Computed values

Q: What does r2SCAN meta-GGA give for LaBaO<sub>2</sub> [P-6m2]?
A: The V/N is 19 A^3/atom.

Q: What does G0W0 from r²SCAN, with r²SCAN's spin-orbit correction give for β-PbO [Pbcm] (light: 450, lifetime: 1, gap: G0W0, bands: semilocal)?
A: The theoretical cell absorber E<sub>g</sub> is 3.08 eV.
In the lab, it shows a band gap of 2.7 eV (at an unstated temperature).

Task: estimate the r²SCAN+U result for hexagonal InFeO<sub>3</sub>.
Answer: net magnetic moment μ 0.0 Bohr magnetons per atom

Task: estimate the r2SCAN meta-GGA result for Be<sub>2</sub>W<sub>2</sub>C<sub>3</sub> [R-3m].
Answer: B<sub>0</sub> 324 GPa

Q: What does r²SCAN+U give for ZnMnO2 [I-42d]?
A: The energy lowering from the most stable collinear to a spiral spin structure is 0.0 meV per magnetic atom, the fraction of the spin-twist energy cost canceled by competing exchange interactions is 15 %, the deviation from collinearity of the nearest mutually rotated spins in the spin spiral is 0.00 ° and the spin rotation per unit length along the spiral propagation direction is 0 ° per nm.

Task: estimate the HSE06 hybrid DFT result for TiYF<sub>7</sub> [Pmmn].
Answer: theoretical energy band gap 5.9 eV

Task: estimate the r2SCAN meta-GGA result for beta-Ca<sub>2</sub>SiO<sub>4</sub> [P2<sub>1</sub>/c].
Answer: ΔH<sub>f</sub> -3.3 eV atom⁻¹
In the lab, it shows a formation enthalpy of -2319.6 kJ/mol (larnite, 298 K).

Q: What does r2SCAN meta-GGA give for Mn<sub>4</sub>LuLaGe<sub>4</sub> [P4/mmm]?
A: The V/N is 19 A^3/atom.

Task: estimate the r2SCAN meta-GGA result for TiLi<sub>6</sub>Si [P4/mmm].
Answer: net magnetic moment μ 0.0 Bohr magnetons per atom

Q: What does r2SCAN meta-GGA give for MnSe2 [Pnnm]?
A: The rigidity modulus is 28 GPa and the Young's modulus E is 70 GPa.

Task: estimate the r²SCAN+rVV10 result for the (213) facet of CrS<sub>2</sub> [I-42d].
Answer: surface energy per unit area 0.2 J/m²

Q: What does r2SCAN meta-GGA give for CoMgC [Pnma]?
A: The ΔH<sub>f</sub> is 0.1 eV atom⁻¹.